First-principles data

Task: estimate the r2SCAN+U result for CaCrO2I [C2/m].
Answer: volume 20.8 Å³ per atom

Task: estimate the r²SCAN result for PdAgZnIn [F-43m].
Answer: volume 16.6 Å³ per atom

Q: What does r²SCAN give for MnFe2Ni [I4/mmm]?
A: The volume is 11.7 Å³ per atom.

Task: estimate the r2SCAN+rVV10 result for SrLa2P [R-3m].
Answer: volume 39.5 Å³ per atom

Experimentally, UIr2Si2 (P4/nmm) has a volume of 16.25 Å³/atom (diffraction).
Task: estimate the r²SCAN result for UIr2Si2 [I4/mmm].
Answer: volume 16.5 Å³ per atom

Q: What does r2SCAN+rVV10 give for Ti2N2BrCl [Pmm2]?
A: The volume is 17.4 Å³ per atom.

Task: estimate the r²SCAN result for Ni2VS4 [Imma].
Answer: volume 15.9 Å³ per atom

Task: estimate the r²SCAN result for SrCaPd4Sn2 [P-6m2].
Answer: volume 22.3 Å³ per atom

Task: estimate the r2SCAN+U result for Rb2WF7 [C2/c].
Answer: volume 17.0 Å³ per atom

Task: estimate the r²SCAN result for Cs4NaAg3F12 [I4/mmm].
Answer: volume 17.5 Å³ per atom

Q: What does r²SCAN give for BaSr11 [P4/mmm]?
A: The volume is 58.2 Å³ per atom.

Q: What does r²SCAN give for RbPtF6 [P-1]?
A: The volume is 15.7 Å³ per atom.

Task: estimate the r2SCAN+U result for RbPuBr3 [Pnma].
Answer: volume 35.4 Å³ per atom

Task: estimate the r2SCAN+rVV10 result for Na2YUTe4 [P2/m].
Answer: volume 32.0 Å³ per atom

Q: What does r²SCAN give for La2FeC4 [Ibam]?
A: The volume is 15.3 Å³ per atom.

Q: What does r²SCAN give for YAuAl2 [Cmcm]?
A: The volume is 19.3 Å³ per atom.

Q: What does r²SCAN give for RbBe2PuF8 [R32]?
A: The volume is 15.1 Å³ per atom.

Q: What does r2SCAN+rVV10 give for NbWSe4 [P-6m2]?
A: The volume is 21.5 Å³ per atom.

Task: estimate the r²SCAN result for HfP2 [I4/mcm].
Answer: volume 17.0 Å³ per atom

Q: What does r2SCAN+U give for K3YPu2O9 [C2]?
A: The volume is 15.5 Å³ per atom.

In experiments on K2Ca(SO4)2·H2O (P21/m), the volume is 13.24 Å³/atom (diffraction).
Task: estimate the r²SCAN result for K2Ca(SO4)2·H2O [P21/m].
Answer: volume 13.1 Å³ per atom

Q: What does r²SCAN give for Y2Pt4Zn3 [Cmce]?
A: The volume is 17.5 Å³ per atom.

Task: estimate the r²SCAN result for W6Mo [R-3].
Answer: volume 15.9 Å³ per atom

Task: estimate the r²SCAN result for CeAg8Se6 [R-3].
Answer: volume 23.3 Å³ per atom